Computed values

- TaCaO₂N in Pmc2₁: B3LYP formation energy from the elements -2.6 eV per atom
- orthorhombic SnCd₂O₄: r2SCAN+rVV10 average volume per atom 13 A^3/atom [experimental value: volume 12.51 Å³/atom (diffraction)]